Q: What does DFT (r2SCAN) give for La6CoRh2 [P2_1/c]?
A: The density of states at the Fermi level is 1.01 per eV per atom.

Task: estimate the DFT (r2SCAN) result for Ta3W2Ru [P4/mmm].
Answer: dNN(Ta–Ru) 2.77 Å and dNN(Ta–W) 2.77 Å

Q: What does DFT (r2SCAN) give for Rh2InSn [P4/mmm]?
A: The density of states at the Fermi energy including spin-orbit interaction is 0.45 per eV per atom.

Task: estimate the r²SCAN+rVV10 result for pyrargyrite Ag3SbS3 [R3c].
Answer: effective mass of electrons in the (001) plane 0.47 m_0 and effective electron mass in the c direction 0.41 m_0

Q: What does DFT (r2SCAN) give for TiV4Mn [C2/m]?
A: The dNN(V–V) is 2.49 Å, the dNN(V–Mn) is 2.55 Å and the dNN(Ti–V) is 2.65 Å.

Task: estimate the r²SCAN+rVV10 result for Cs2BeCrSe4 [Fddd].
Answer: electron effective mass me* along the a direction 1.2 m_0, me* along b 6.0 m_0 and effective electron mass in the c direction 12 m_0

Q: What does DFT (r2SCAN) give for La2MgPd3Zn4 [P-4m2]?
A: The modulus of the magnesium nuclear quadrupole coupling e²Qq/h is 1.54 MHz and the highest pure quadrupole resonance frequency of magnesium is 0.463 MHz.

Q: What does DFT (r2SCAN) give for ThAu2In [Fm-3m]?
A: The ωp is 6.25 eV, the vF,rms is 8.67 ×10⁵ m/s and the product of resistivity and mean free path is 11.6 ×10⁻¹⁶ Ω m².

Task: estimate the DFT (r2SCAN) result for Y10PdCd3 [P6_3/mmc].
Answer: 4d-projected electron count per Y site in the occupied bands 2.1, normalized first moment of the occupied Y 4d projected density of states about EF -1.20 eV, 4d-projected electron count per Pd site in the occupied bands 9.2, normalized first moment of the occupied Pd 4d projected density of states about EF -4.04 eV, 4d-projected electron count per Cd site in the occupied bands 9.9 and normalized first moment of the occupied Cd 4d projected density of states about EF -8.79 eV

Task: estimate the DFT (r2SCAN) result for VRuB [P-62m].
Answer: mean atomic volume 11 Å3/atom

Task: estimate the DFT (r2SCAN) result for YPd6Au2 [P4_2/mnm].
Answer: ⟨V_Bader⟩(Y) 12.8 Å3, ⟨V_Bader⟩(Pd) 16.3 Å3 and ⟨V_Bader⟩(Au) 18.8 Å3

Task: estimate the DFT (r2SCAN) result for RuPtGaAl [Pmmm].
Answer: ωp 4.67 eV, vF,rms 8.09 ×10⁵ m/s, product of resistivity and mean free path 19.6 ×10⁻¹⁶ Ω m², lowest plasma frequency ωp 4.36 eV, plasma frequency along the direction where it is highest 5.03 eV and resistivity × MFP along the best axis 17.8 ×10⁻¹⁶ Ω m²

Task: estimate the DFT (r2SCAN) result for SrIrP [P2_13].
Answer: B0 108 GPa

Task: estimate the DFT (r2SCAN) result for RbNi(CN)2Cl [I4/mmm].
Answer: electron effective mass mn* (density of states) 7.2 m_0, electron effective density of states (Nc) at 300 K 4.8e+20 per cm³, energy difference from the first conduction band to the next with the same spin 0.40 eV, hole mass 1.9 m_0, hole density-of-states effective mass 3.7 m_0 and effective density of states at the valence band edge at 300 K 1.8e+20 per cm³

Task: estimate the r²SCAN+U result for KCu3O(SO4)2Cl [Pnma].
Answer: mean atomic volume 14 Å3/atom
In the lab, KCu3O(SO4)2Cl (Pna21) shows a volume of 13.70 Å³/atom (diffraction).

Q: What does r²SCAN shifted to the HSE06 gap give for Al2(Se2O5)(SeO3)2 [Pc]?
A: The direct absorption onset at α = 1 μm⁻¹ is 4.75 eV, the computed optical absorption onset relative to Eg is 0.04 eV, the direct absorption onset at α = 10 μm⁻¹ is 4.89 eV, the direct absorption coefficient at 589 nm is 0.00 per μm and the ideal solar cell efficiency for a 0.5 μm thick absorber with direct absorption only is 0.0 %.

Task: estimate the DFT (r2SCAN) result for GdMo2Al4 [I4/mmm].
Answer: B0 138 GPa

Task: estimate the r²SCAN+U result for Ba2FeSnO6 [Fm-3m].
Answer: mass density 6.80 g/cm³

Task: estimate the DFT (r2SCAN) result for Mg2NiAu8 [Immm].
Answer: real part of the relative permittivity at 633 nm -16 and imaginary part of the dielectric function at 633 nm 19

Q: What does r²SCAN + spin-orbit coupling give for C18H28N4O2S2Si [P-1]?
A: The energy separation of the spin-split valence bands is 0.00 meV, the α (VB spin splitting) is 0.00 eV Å, the CB spin splitting is 0.00 meV and the coefficient α of the linear-in-k spin splitting in the conduction band is 0.00 eV Å.

Q: What does DFT (r2SCAN) give for TiNbAlC [P-6m2]?
A: The formation energy from the elements is -0.7 eV atom⁻¹.

Task: estimate the DFT (r2SCAN) result for Cr3Pd12Ag [P4/mmm].
Answer: net spin moment 0.0 Bohr magnetons per atom

Q: What does r²SCAN+rVV10 give for C15H15NO4 [P-1]?
A: The Vzz(N) is -8.49 ×10²¹ V/m², the ηQ(N) is 0.19, the modulus of the nitrogen nuclear quadrupole coupling e²Qq/h is 4.20 MHz and the highest pure quadrupole resonance frequency of nitrogen is 3.35 MHz.

Task: estimate the DFT (r2SCAN) result for Ti2Pt9Ga [P4/mmm].
Answer: modulus of the gallium nuclear quadrupole coupling e²Qq/h 2.86 MHz and highest pure quadrupole resonance frequency of gallium 1.43 MHz